{"formula": "Al6AsP2Sb3", "sg": "Cm", "case": "-1.6% uniaxial strain along [001]", "xc": "DFT-PBE", "volume per atom [Å^3/atom]": 25.5}
{"formula": "AlCo2O4 spinel", "xc": "MACE-MPA-0 (machine-learned potential)", "volume per atom [Å^3/atom]": 10.1}
{"formula": "Bi2AlTlHf", "sg": "P-4m2", "xc": "PET-OMAD-S (machine-learned potential)", "volume per atom [Å^3/atom]": 31.0}
{"formula": "Al3Ag", "sg": "Cmmm", "case": "+0.8% uniaxial strain along [010]", "xc": "DFT-PBE", "volume per atom [Å^3/atom]": 16.9}
{"formula": "GaAlO3", "sg": "Cm", "case": "-1% uniaxial strain along [001]", "xc": "PET-MAD-S 1.6 (machine-learned potential)", "volume per atom [Å^3/atom]": 9.9}
{"formula": "AgBiO2", "sg": "R-3m", "xc": "optB88-vdW", "volume per atom [Å^3/atom]": 19.3}
{"formula": "cubic CdKF3", "sg": "Pm-3m", "xc": "DFT-PBEsol", "volume per atom [Å^3/atom]": 16.9, "measured": "CdKF3 (Pnma): volume 16.13 Å³/atom (diffraction)"}
{"formula": "2H-GaS", "xc": "PBE+D3(BJ)", "volume per atom [Å^3/atom]": 21.8, "measured": "volume 21.57 Å³/atom (diffraction)"}
{"formula": "4H-SiC", "xc": "MACE-MPA-0+D3(BJ) (machine-learned potential)", "volume per atom [Å^3/atom]": 10.4, "measured": "SiC (R3m): volume 10.35 Å³/atom (diffraction)"}
{"formula": "B2NP", "sg": "R3m", "case": "-1.6% biaxial strain in the (0001) plane", "xc": "DFT (LDA)", "volume per atom [Å^3/atom]": 8.3}
{"formula": "In6P5N", "sg": "P31m", "xc": "MACE-MPA-0 (machine-learned potential)", "volume per atom [Å^3/atom]": 24.3}
{"formula": "InLiTl2Cl6", "sg": "P-3m1", "xc": "DFT-PBE", "volume per atom [Å^3/atom]": 28.8}
{"formula": "Ga4AsSb3", "sg": "Amm2", "xc": "SevenNet-l3i5 (machine-learned potential)", "volume per atom [Å^3/atom]": 27.9}
{"formula": "Zr4HfN5", "sg": "R-3m", "xc": "DFT-PBE", "volume per atom [Å^3/atom]": 12.0}
{"formula": "rutile PdO2", "xc": "vdW-DF", "volume per atom [Å^3/atom]": 11.6}
{"formula": "Se", "sg": "C2/m", "case": "at 1.5 GPa", "xc": "DFT (r2SCAN)", "volume per atom [Å^3/atom]": 22.3, "measured": "Se (P21/c) at ambient pressure: volume 29.25 Å³/atom (150 K, diffraction)"}
{"formula": "CaHgOS", "sg": "P63mc", "case": "-0.8% biaxial strain in the (0001) plane", "xc": "SevenNet-0 (machine-learned potential)", "volume per atom [Å^3/atom]": 20.3}
{"formula": "rutile NiF2", "sg": "P42/mnm", "xc": "MACE-MPA-0 (machine-learned potential)", "volume per atom [Å^3/atom]": 11.3, "measured": "volume 11.11 Å³/atom (diffraction)"}
{"formula": "HgCdCl2Br2", "sg": "Pm", "xc": "PET-OMAD-S+D3(BJ) (machine-learned potential)", "volume per atom [Å^3/atom]": 25.6}
{"formula": "AlNaK2As2", "sg": "Ibam", "xc": "MACE-MPA-0 (machine-learned potential)", "volume per atom [Å^3/atom]": 27.4}
{"formula": "Au2Sr", "sg": "P6/mmm", "case": "-0.5% biaxial strain in the (0001) plane", "xc": "DFT (r2SCAN)", "volume per atom [Å^3/atom]": 25.4, "measured": "unstrained Au2Sr (Imma): volume 24.15 Å³/atom (diffraction)"}
{"formula": "NaLuSSe", "sg": "I4_1md", "xc": "PET-MAD-S 1.6 (machine-learned potential)", "volume per atom [Å^3/atom]": 22.4}
{"formula": "WTiCN", "sg": "R3m", "case": "at 12 GPa", "xc": "WC", "volume per atom [Å^3/atom]": 9.7}
{"formula": "AlGaP2", "sg": "P3m1", "case": "+2% uniaxial strain along [1-100]", "xc": "GFN1-xTB (tight binding)", "volume per atom [Å^3/atom]": 22.2}